First-principles data

* orthorhombic Mn5Co6Si (space group Immm): r²SCAN heat of formation -0.27 eV atom⁻¹
* monoclinic Ta4Mo3 (space group C2/m), -1% (001) biaxial strain: PBEsol mean atomic volume 16.4 Å³ per atom
* hexagonal Pd6HfGe4 (space group P-6m2): r²SCAN mean atomic volume 15.9 Å³ per atom
* Mg4IrPtAl2 (space group P-6m2), at 4 GPa: LDA density of states within about 0.2 eV of the Fermi energy 0.439 states/eV per atom
* monoclinic Ti6Sb2O (space group C2/m): r²SCAN calculated density 6.135 g/cm3, average nearest-neighbor distance 2.407 Å, cell length a 10.54 Å, lattice parameter b 3.418 Å, unit-cell edge length c 8.217 Å, β (conventional cell) 90.44 deg
* tetragonal Cs2TlCl5 (space group I4mm), +1.5% [110] uniaxial strain, lateral dimensions fixed: PET-OMat-S (machine-learned potential) strain energy per atom 0.252 meV atom⁻¹, uniaxial stress σ (positive in tension) 0.134 GPa
* trigonal Cr2Al (space group P-3m1), two-up, one-down spin sequence: r²SCAN (remark: doubtful: it includes the strain energy of another functional's geometry) total energy with respect to the solution started from parallel spins -0.130 meV per Cr atom
* tetragonal Hg4Ag3 (space group I4/mmm): TPSS density of states within about 0.2 eV of the Fermi energy 0.330 states/eV per atom
* In2S3 (space group R-3c), +1% uniaxial strain along [11-20]: PBEsol hole effective mass mh* harmonically averaged over directions 0.661 m₀, strain energy per atom 0.511 meV atom⁻¹, uniaxial stress σ (positive in tension) 0.776 GPa
* δ-Pd2Al3, shear strain of +2.25% between the [0001] and [11-20] directions: EAM (force field) strain energy per atom -0.393 meV atom⁻¹, σ_shear -0.305 GPa
* hexagonal YAuSi (space group P63/mmc), keeping the YCuSi lattice: r²SCAN density of states within about 0.2 eV of the Fermi energy 0.390 states/eV per atom, polycrystalline shear modulus in the Voigt-Reuss-Hill approximation 69.69 GPa, E_VRH 183.2 GPa, elastic modulus C11 320.4 GPa, elastic modulus C12 156.6 GPa, elastic modulus C13 124.4 GPa
* C2H6N10O2 (space group P-1), at 4 GPa: PET-OMat-S+D3(BJ) (machine-learned potential) mean atomic volume 7.9 Å³ per atom; vs experimental value: C2H6N10O2 (P-1) at ambient pressure: volume = 8.73 Å³/atom (153 K, diffraction)